RuSr2H6 (space group Fm-3m, cubic) by PET-MAD-S 1.6+D3(BJ) (machine-learned potential) -> mean atomic volume 11.9 Å^3/atom; vs expt.: volume 12.19 Å³/atom (diffraction)
AlInSc2N4 (space group R-3m, rhombohedral), -0.75% biaxial strain in the (0001) plane by PET-OMAD-S (machine-learned potential) -> mean atomic volume 10.7 Å^3/atom
KSeS7 (space group Cm) by DFT-LDA -> mean atomic volume 24.6 Å^3/atom
Cu2MgGeTe4 (space group I-42m, tetragonal), at 6 GPa by HSE06 hybrid DFT -> mean atomic volume 25.9 Å^3/atom
SrZnInSi2 (space group Imm2) by rSCAN -> mean atomic volume 21.5 Å^3/atom
AlZnTa2 (space group Amm2, orthorhombic) by BEEF-vdW -> mean atomic volume 16.6 Å^3/atom
B35 iron germanide by vdW-DF-cx -> mean atomic volume 14.2 Å^3/atom; vs expt.: FeGe (P213): volume 12.89 Å³/atom (diffraction)
SiGe (space group Fmmm, orthorhombic), at 1 GPa by r2SCAN meta-GGA -> mean atomic volume 22.3 Å^3/atom
ReTi2Hf (space group Immm, orthorhombic) by HSE06 hybrid DFT -> mean atomic volume 17.6 Å^3/atom
strontium peroxide (SrO2) (space group Immm, orthorhombic), at 7.5 GPa by optB88-vdW -> mean atomic volume 14.3 Å^3/atom; vs expt.: SrO2 (I4/mmm) at ambient pressure: volume 13.76 Å³/atom (diffraction)
SnAuCu (space group F-43m, cubic) by r2SCAN meta-GGA -> mean atomic volume 20.0 Å^3/atom
AlInGa2As3Sb (space group Amm2), +3% biaxial strain in the (001) plane by r²SCAN+SOC -> mean atomic volume 26.5 Å^3/atom
potassium phosphide (K3P) (space group P63/mmc, hexagonal) by r2SCAN meta-GGA -> mean atomic volume 35.0 Å^3/atom
scandium oxysulfide (Sc2O2S) (space group P-3m1, trigonal) by PET-OMat-S+D3(BJ) (machine-learned potential) -> mean atomic volume 13.4 Å^3/atom; vs expt.: Sc2O2S (P63/mmc): volume 13.43 Å³/atom (diffraction)
SrAsH (space group R3m, rhombohedral) by WC -> mean atomic volume 21.4 Å^3/atom
SnHf2Mg (space group P4/mmm, tetragonal) by revTPSS -> mean atomic volume 20.7 Å^3/atom
CrB-type calcium monosilicide, -1% uniaxial strain along [100] by DFT-LDA -> mean atomic volume 22.1 Å^3/atom; vs expt.: unstrained CaSi (Cmcm): volume 24.22 Å³/atom (diffraction)
InLi2Na3O4 (space group C2, monoclinic) by vdW-DF-cx -> mean atomic volume 14.3 Å^3/atom
In5NP2As2 (space group R3m, rhombohedral), at 2 GPa by DFT-LDA -> mean atomic volume 23.3 Å^3/atom
Mg2Cd3SeTe4 (space group R3m, rhombohedral) by r2SCAN meta-GGA -> mean atomic volume 33.3 Å^3/atom
Zr4Sn3HfN2 (space group Fmmm, orthorhombic) by DFT (PBEsol) -> mean atomic volume 18.9 Å^3/atom
CdHg3Zn4Te8 (space group P3m1) by Stillinger-Weber (force field) -> mean atomic volume 30.9 Å^3/atom
IrCdLiH6 (space group F-43m, cubic) by revTPSS -> mean atomic volume 8.6 Å^3/atom
AgCaSI (space group R-3m, rhombohedral) by rVV10 -> mean atomic volume 27.8 Å^3/atom